At the r2SCAN+U level, BaNi2(PO4)2 [R-3, #148] shows a volume of 12.0 Å³ per atom. Experiment gives BaNi2(PO4)2 (R-3) a volume of 11.98 Å³/atom (173 K, diffraction).
According to r²SCAN, WRuAl [Cmcm, #63] has a resistivity times mean free path along worst axis of 30.4 ×10⁻¹⁶ Ω m².
According to r²SCAN, RbCrUO6(NO3) [P21/c, #14] has an elastic constant (C11) of 22.8 GPa, an elastic constant (C12) of 15.9 GPa, an elastic constant (C13) of 18.9 GPa, an elastic constant (C22) of 36.4 GPa, an elastic constant (C23) of 11.6 GPa and an elastic constant (C33) of 45.4 GPa.
According to r2SCAN+rVV10, K2MnHfSe4 [P2/m, #10] has an electron mass (along b) of 0.22 m_e, an electron mass (along [101]) of 1.1 m_e and an electron mass (at 8° from [10−1]) of 29 m_e.
At the r²SCAN level, Y5Fe2Bi [I4/mcm] shows a field gradient Vzz (Fe) of -4.03 ×10²¹ V/m², a field gradient's asymmetry (Fe) of 0.67, a field gradient Vzz (Bi) of 15.5 ×10²¹ V/m², a field gradient's asymmetry (Bi) of 0.03, a quadrupole coupling size (Bi) of 158 MHz and a highest NQR line (Bi) of 26.3 MHz.
At the r2SCAN+rVV10 level, Sr4SbP2 [I-42d, #122] shows a reflectance (450 nm) of 36 %, a reflectance (550 nm) of 23 %, a reflectance (633 nm) of 17 % and a reflectance (650 nm) of 16 %.
According to HSE06, NaMgCrF6 [P-31c, #163] has a computed band gap of 6.05 eV.
At the r2SCAN+rVV10 shifted to the HSE06 gap level, Na2SrAg2Sb2 [R-3m, #166] shows a refractive index at long wavelengths of 3.43, an electronic permittivity of 11.8, a refractive index at 589 nm of 4.36, a birefringence at long wavelengths of 0.861, a birefringence at 589 nm of 0.342 and an onset of direct absorption at 1 per μm of 0.71 eV.
According to r²SCAN, CrNi12Ge3 [P4/mmm] has a states at the Fermi level of 0.59 per eV per atom.
According to r2SCAN+rVV10, KGd2CuSe4 [Cmcm] has an electron effective mass of 0.73 electron masses.
According to r²SCAN, Ba6Ag5 [Immm, #71] has a shear modulus of 10.0 GPa, a Young's modulus of 26.1 GPa, a Poisson ratio of 0.30, a density of 5.56 g/cm³, a hydrostatic bulk modulus of 21.7 GPa and a universal anisotropy index of 0.25.
According to r²SCAN, Sc4GaAl3 [R-3m, #166] has an absorption of a small sphere in water (400 to 700 nm) of 14 μm²/μm³ and an absorption of a small sphere in water (700 to 1350 nm) of 3.0 μm²/μm³.